DFT results

formula & space group & system & experiment & functional & remark & result \\
\hline
In$_{4}$AlP$_{3}$As$_{2}$ & #44 & - & - & hybrid DFT (HSE06) & - & ΔE$_{f}$ -0.40 eV/atom \\
UIrSi$_{3}$ & #107 & - & band gap 0 eV (a metal, no gap) & PBEsol+SOC & doubtful & calculated E$_{gap}$ 0.00 eV \\
La$_{2}$TiIr$_{3}$Si$_{4}$ & #115 & V$_{Si}^{0}$ (site 3 of 3), calculated in a cell of 30 atoms & - & HISS & - & mean density of states in a window of roughly ±0.4 eV centred on E$_{F}$ 0.516 states/eV per atom \\
Pd$_{3}$Ni (100) surface & #139 & 5.7 Å thick & - & vdW-DF-cx & - & mean density of states in a window of roughly ±0.2 eV centred on E$_{F}$ 1.739 states/eV per atom; spin polarisation near the Fermi level -59.06 %; largest single-site spin moment (m$_{max}$) 0.969 μB \\
scheelite-type SrZnF$_{4}$ (001) surface & - & 8.7 Å thick & - & hybrid DFT (HSE06) & - & electron affinity 2.36 eV \\
U$_{2}$O$_{4}$BrCl & - & free-standing 2D crystal & - & DFT (PBEsol) & - & electron affinity 5.61 eV \\
In$_{3}$GaTe$_{2}$Se$_{2}$ & #160 & - & - & PBEsol+D3(BJ) & - & calculated E$_{LUMO}$ − E$_{HOMO}$ 0.145 eV \\
HfVGe (100) surface & #129 & 3.7 Å thick & - & vdW-DF3-opt1 & doubtful: it includes the strain energy of another functional's geometry & surface energy 2.54 J m⁻² \\
Ag7In6 & R-3m & neutral Ag vacancy (6-fold site), 26-atom cell, Ag-rich & - & DFT (r2SCAN) & - & formation energy E$_{f}$ 0.53 eV \\
TaMnFeSn (110) surface & #216 & 12.9 Å thick & - & DFT-LDA & - & largest single-site spin moment (m$_{max}$) 2.727 μB \\
B2 FeAl & - & Sn$_{Fe}$, substituted fraction x = 1/16 & - & DFT (PBEsol) & - & energy of substitution 2.13 eV \\
Ga$_{8}$Te$_{3}$Se$_{4}$S & #1 & P$_{Se}$ (site 3 of 4), substituted fraction x = 1/8 & - & r2SCAN+D3(BJ) & doubtful: the moment doesn't fit the electron count, so bands are partly filled on this k-mesh & net spin magnetization integrated over the cell 0.556 μB; largest single-site spin moment (m$_{max}$) 0.065 μB \\